Computed values

2H-TaS2 [P63/mmc], +3% biaxial strain in the (0001) plane, other dimensions held | rVV10 (remark: without LO-TO splitting) | highest Γ-point phonon frequency 375 1/cm [experimental value: unstrained TaS2 (2H, P63/mmc): highest zone-centre phonon = 404 cm⁻¹ (single crystal, 300 K, Raman spectroscopy)]
VNiIrPt [No. 47] | MACE-MPA-0 (machine-learned potential) | lowest q = 0 optical phonon frequency ν$_{opt}$ (minus sign if imaginary) 114.2 1/cm
Ru2PtNi [P4mm] | MACE-MPA-0 (machine-learned potential) | polycrystalline shear modulus in the Voigt-Reuss-Hill approximation 126.5 GPa | Young's modulus (Voigt–Reuss–Hill average) 320.5 GPa | single-crystal elastic constant C11 442.6 GPa | single-crystal elastic constant C12 107.6 GPa | single-crystal elastic constant C13 165.9 GPa | single-crystal elastic constant C33 309.8 GPa
B$_5$P$_3$Sb$_2$ [No. 160], +2% biaxial strain in the (0001) plane | mBJ | calculated band-gap energy 0.8 eV